[HSEsol] Bi₂Cs₂O₅ (P1), uniaxial [100] strain of -1.5%: calculated band gap = 2.4 eV
[PBEsol] VGdO₄ (P2/c), with the lattice vectors of GdTaO₄: lowest optical phonon at the zone centre (negative if imaginary) = -116.4 cm⁻¹
[r²SCAN] Cd₄ZnBeSe₆ (Cm), with the lattice vectors of BeZnCd₄S₆: calculated smallest direct gap = 2.006 eV
[TASK] Ga₅P₂As₂Sb (I4̄m2): hole mass (harmonic mean over directions) = 0.190 m_e
[optB88-vdW] ordered Ba₀.₈Ca₀.₂Te (R3̄m): volume = 41 Å³/atom
[HSE06] CrB₄ (Immm), biaxially strained by -0.8% in the (001) plane: volume = 7 Å³/atom; vs experiment: unstrained CrB4 (Immm): volume 7.48 Å³/atom (293 K, diffraction)
[r²SCAN] Sn₂InCu₆Rh₃ (C2/m), sheared by +1.5% between the [010] and [100] axes: density of states within about 0.4 eV of the Fermi level = 0.359 states/eV per atom, energy relative to the unstrained cell = 0.681 meV/atom, shear stress = 1.033 GPa
[PET-OMat-S (machine-learned potential)] HfNbTi2C4 (P2/m): volume = 11 Å³/atom
[r²SCAN+D3(BJ)] β-AuSe, uniaxial [001] strain of +1%: lowest optical phonon at the zone centre (negative if imaginary) = 53.36 cm⁻¹
[r²SCAN] PtSnZrS₆ (P3m1): hole mass (harmonic mean over directions) = 1.393 m_e
[PBEsol+DMFT] Al₄Ti₂La (I4/mmm): largest lasting moment of a d shell in the paramagnet = 0.360 μB, largest instantaneous moment of a d shell = 1.681 μB, mass enhancement of the quasiparticles = 1.191
[PBEsol] GaInSc₆N₈ (R3m) (remark: without LO-TO splitting): top optical phonon = 647 cm-1
[r²SCAN] GaZr₃ (P6₃/mmc): lowest optical phonon at the zone centre (negative if imaginary) = 87.88 cm⁻¹
[MACE-MPA-0 (machine-learned potential)] PdTi₅ (Cmmm), uniaxial [100] strain of +1%: energy relative to the unstrained cell = 0.407 meV/atom, uniaxial stress, positive in tension = 0.795 GPa
[SOGGA] ordered In₀.₂₅Al₀.₇₅As (P3m1) (remark: without LO-TO splitting): top optical phonon = 370 cm-1
[PBEsol0] PbZr₂GeS₆Se₂ (Cm), at a pressure of 1.5 GPa: calculated band gap = 1.5 eV
[r²SCAN+D3(BJ)] SiHF₃ (Cmc2₁), at a pressure of 3 GPa (remark: without LO-TO splitting): top optical phonon = 2437 cm-1
[SevenNet-l3i5 (machine-learned potential)] In4AlPSb4 (R3m): volume = 33 Å³/atom
[r²SCAN+D3(BJ)] CH4 (C2/c), at 8 GPa (remark: without LO-TO splitting): top optical phonon = 3262 cm-1
[LDA] NbLaBa₂O₆ (C2/m), uniaxial [100] strain of -1%: calculated band gap = 3.1 eV
[HSE06] Cu₂Sr (I4₁/amd): density of states within about 0.2 eV of the Fermi level = 0.353 states/eV per atom
[PET-OMat-S (machine-learned potential)] ZnLa₃N₃ (P4/mmm) (remark: without LO-TO splitting): top optical phonon = 486 cm-1
[r²SCAN+D3(BJ)-ATM] BiCaO₃ (R3), at a pressure of 15 GPa: lowest optical phonon at the zone centre (negative if imaginary) = 121.5 cm⁻¹, mean electronic relative permittivity = 4.782, long-wavelength refractive index (mean over directions) = 2.187, birefringence (extraordinary less ordinary index) = -0.023
[DD-PBE0] BaS₂ (Immm), biaxially strained by +1.2% in the (010) plane: calculated smallest direct gap = 2.939 eV
[PBEsol] K₃BrCl₂F₆ (C2/m): mean electron mass = 1.32 m_e
[PBEsol] PtNi (R3̄m): volume = 13 Å³/atom
[OFR2] NiZrSi₂ (P4/nmm): calculated band gap = 0.0 eV
[PBEsol] HfCu₂P₂ (P3̄m1), at a pressure of 4 GPa (remark: without LO-TO splitting): top optical phonon = 371 cm-1
[LDA] AlGa₄Sb₄As (I4̄m2) (remark: doubtful: the gap is so narrow that the bands may be inverted): mean electron mass = 0.02 m_e
[PBEsol] PdSr₃As₄ (Immm) (remark: without LO-TO splitting): top optical phonon = 241 cm-1
[GFN1-xTB (tight binding)] B₂NP (P4̄m2), biaxially strained by -1.5% in the (110) plane: volume = 9 Å³/atom
[PBEsol] Ag₃ZnCa₈ (P422): energy of formation = -0.2 eV/atom